Simulation summary

Crystal, Space group, Case, Theory, Remark, Result, experiment
trigonal Lu1 O6 Se1 Ti1, P312, under 12 GPa, DFT-PBEsol, "doubtful: the average over energy may be far from the value at the Fermi level itself, and can even change the other way", density of states within about 0.2 eV of the Fermi level 0.450 states/eV per atom, -
tetragonal rubidium calcium hydride (Rb2CaH4), I4/mmm, -3% equibiaxial strain in (110), DFT-r2SCAN, without LO-TO splitting, highest zone-center phonon frequency 1209 cm⁻¹, -
monoclinic S2 Se3 Te1 Zn6, Cm, -, PET-OMat-S (machine-learned potential), -, shear modulus (Hill average) 27.25 GPa; Young's modulus (Hill average) 70.43 GPa, -
hexagonal tantalum vanadium carbide (TaVC2), P6_3mc, -, PET-MAD-S 1.6 (machine-learned potential), doubtful: the cell is unstable against strain in DFT, shear modulus (Hill average) 49.41 GPa; Young's modulus (Hill average) 137.6 GPa; elastic constant C11 307.1 GPa; elastic constant C12 284.9 GPa; elastic constant C13 92.49 GPa; elastic constant C33 382.9 GPa, -
K2Se3, Cmc21, -2% biaxial strain in the (010) plane, CHGNet 0.3.0 (machine-learned potential), doubtful: it relaxed to a cell whose proportions differ from the given one's by over 8%, volume 33 Å³ per atom, unstrained K2Se3 (Cmc21): volume = 30.89 Å³/atom (diffraction)
HfPtS4, P2/m, +1.2% biaxial strain in the (100) plane, GW (G0W0@LDA), "doubtful: the step to a band edge, which was taken from another method's bands, may not hold here", calculated band gap 1.3 eV, -
orthorhombic tungsten ruthenium oxide (WRuO4), Cmmm, -, DFT-PBE, -, longest distance from Ru to its first shell of neighbours 2.040 Å, -
tetragonal FePt2Ni intermetallic, P4/mmm, -, DFT-PBEsol, doubtful, density of states within about 0.2 eV of the Fermi level 0.866 states/eV per atom, -
Zr2VWMn4, R-3m, -, PET-OMat-S (machine-learned potential), -, shear modulus (Hill average) 65.59 GPa; Young's modulus (Hill average) 174.7 GPa; elastic constant C11 255.7 GPa; elastic constant C12 118.0 GPa; elastic constant C13 143.5 GPa; elastic constant C33 234.4 GPa, -
NiCu3, Pm-3m, -, DFT (LDA), -, density of states within about 0.2 eV of the Fermi level 0.523 states/eV per atom; mean Fermi velocity 4.519 10⁵ m/s, -
hexagonal zirconium silver antimonide (Zr5AgSb3), P6_3/mcm, uniaxial [11-20] strain of -1.6%, DFT-PBE, -, calculated band gap 0.0 eV, -
CsCl-type ScAl, -, -, DFT-PBE, -, volume 19 Å³ per atom, -